DFT-r2SCAN gives InGa2As3 in Cc a calculated direct gap E_g^dir of 0.58 eV.
r2SCAN+rVV10 gives KNaSe in Pnma an atomic volume of 27.3 Å3/atom. In the lab, KNaSe (Pnma) shows a volume of 28.00 Å³/atom (diffraction).
DFT-r2SCAN predicts that La3Ga in Pm-3m has a calculated band gap of 0.00 eV. In the lab, it shows a band gap of 0 eV (Cu3Au type, a metal, no gap).
an optimally tuned hybrid (PBE-based, with a spin-orbit correction) predicts that BeCdSi2As4 in I-4 has a calculated difference between the minimum direct gap and the fundamental gap with the optimally tuned hybrid functional of 0.04 eV.
r2SCAN+rVV10 gives BaCaBi3 in Pnna a ΔE_f of -0.85 eV/atom.
DFT-r2SCAN predicts that B2 ScAl has an average formation energy E_f for a vacancy set of 0.92 eV.
r2SCAN+U gives La15Cu16AlO48 in R3 a magnetic moment per atom of 0.00 μB/atom.
DFT-r2SCAN gives AgGaS2 in P3m1 a crystal density of 5.30 g/cm3, a ΔE vs. competing phases of 145 meV per atom and a cohesive energy of the solid of 3.38 eV/atom. In experiments on AgGaS2 (I-42d), the density is 4.7 g/cm³.
DFT-PBEsol gives MoGe2 in P6222 a surface energy weighted by Wulff facet area fractions of 1.506 J/m², a Wulff area fraction of the main facet family of 52 %, a flatness of the minimum-surface-energy crystal shape of 1, an elongation of the equilibrium crystal shape of 1.07, a sphericity of the equilibrium crystal shape of 0.96 and an energy of formation of a 5 nm nanocrystal of -0.024 eV/atom.
DFT-r2SCAN gives carbon in an interstitial position (C_i) in Ti5P3 in Pnma a single-atom carbon binding energy in the host of -1.16 eV, a ΔV on adding one C atom of 9.0 Å^3 and a change in total cell magnetisation on addition of one carbon atom of 0.00 μB.
DFT-r2SCAN gives TiPd2 in I4/mmm a magnetic moment per atom of 0.00 μB/atom.
r2SCAN linear response gives Co3Sn2S2 in R-3m (transition: Curie) a T_C^MFA (linear response) of 126 K, a linear-response Curie–Weiss temperature Θ_CW of 126 K and a magnon bandwidth from linear-response theory of 299 meV.
HSE06+D3 gives CsNdCdTe3 in Cmcm (remark: 4f moments left out) a magnetic moment per atom of 0.00 μB/atom.
DFT-r2SCAN gives SmNiGa4 in Cmcm (remark: 4f moments left out) a magnetic moment per atom of 0.00 μB/atom.
r2SCAN+rVV10 gives Li2CdSiTe4 in I-42m a ΔE_f of -0.60 eV/atom.
DFT-r2SCAN gives the (101) surface of Mn6Fe7 in P-1 a surface energy of 2.09 J/m².
DFT-r2SCAN predicts that Ti3NbAl2 (0001) in P-3m1 has a work function Φ of 3.43 eV.
r2SCAN+U predicts that a neutral O vacancy in LaCrTeO6 in P-31c has a total magnetic moment change ΔM upon vacancy formation of 0.00 μB.
DFT-r2SCAN gives TaNi (1 1 0) in Cmcm (NSP calculation) a work function Φ of 3.71 eV.
RPBE predicts that Mn13Fe3 (0 1 1) in Amm2 has a ΔE_ads of undissociated N2 at the RPBE level of -0.73 eV.
DFT-r2SCAN predicts that Ba5SrIr4O18 in C2 has a shear modulus of 29 GPa and a Young modulus of 77 GPa.
DFT-r2SCAN predicts that Y5Sn3 in P63/mcm has a bulk modulus of 66 GPa.
r2SCAN+rVV10 predicts that Li2CaGeO4 in I-42m has a magnetic moment per atom of 0.00 μB/atom.
DFT-r2SCAN predicts that Ba4Dy2Cu6NiO15 in Cmmm (remark: 4f moments left out) has a max. atomic moment of 0.71 μB, a saturation magnetisation μ_0M_s of 0.00 T, an abs(P(E_F)) of 0.00 % and an energetic preference for ferromagnetism over the lowest-lying alternative ordering of -28 meV per magnetic atom.
the study of adsorption in HSE06 (starting from r2SCAN+rVV10's structures) predicts that Ag2CdGeTe2Se2 (2 0 -1) in C2 (slab: large) has an energy of adsorption of CO from the Heyd–Scuseria–Ernzerhof (HSE06) functional of -0.28 eV.
the study of doping limits (r2SCAN, against HSE06's band edges) predicts that AgAlSnTe4 in I-4 has an n-type Fermi-level pinning position below the conduction band edge of 0.28 eV, a Fermi-level limit for hole doping, measured upward from the top of the valence band of 0.38 eV and a max(n-type doping limit below CBM, p-type doping limit above VBM) of 0.38 eV.
r2SCAN, against HSE06's band edges predicts that tin incorporated on the zirconium sublattice (Sn_Zr) in Zr2TiO6 in P42/mnm has a donor ionization energy of 3.73 eV, an acceptor transition level relative to the valence band maximum of 3.57 eV and an ionization energy of the deepest defect level, measured from the nearer band edge of 0.63 eV.
DFT-r2SCAN predicts that TiTa3B4 in Pmm2 has a crystal density of 11.92 g/cm3, a ΔE vs. competing phases of -9 meV per atom, a cohesive energy of the solid of 7.57 eV/atom and a DOS at the Fermi level of 0.22 per eV per atom.
DFT-r2SCAN gives CoNiGa2 (1 0 2) in P4/mmm a H adsorption energy (r2SCAN) of -0.25 eV, a CO adsorption energy using the regularized-restored SCAN (r²SCAN) functional of -1.892 eV and an E_ads(H) − E_ads(CO) (r²SCAN) of 1.64 eV.
r2SCAN+rVV10 gives ZnBe3Te4 in R3m a bulk modulus of 58 GPa.
DFT-r2SCAN predicts that K2CrO4 in Pnma (NSP calculation) has a crystal density of 2.79 g/cm3 and a cohesive energy of the solid of 4.51 eV/atom. Experimentally, K2CrO4 (Pnma) has a density of 2.732 g/cm³.
DFT-r2SCAN predicts that α-BaZn2As2 in Pnma has a calculated band gap of 0.54 eV. Measurements on BaZn2As2 (tetragonal ThCr2Si2-type (beta), I4/mmm) find a band gap of 0.23 eV (ceramic, four-probe dc conductivity).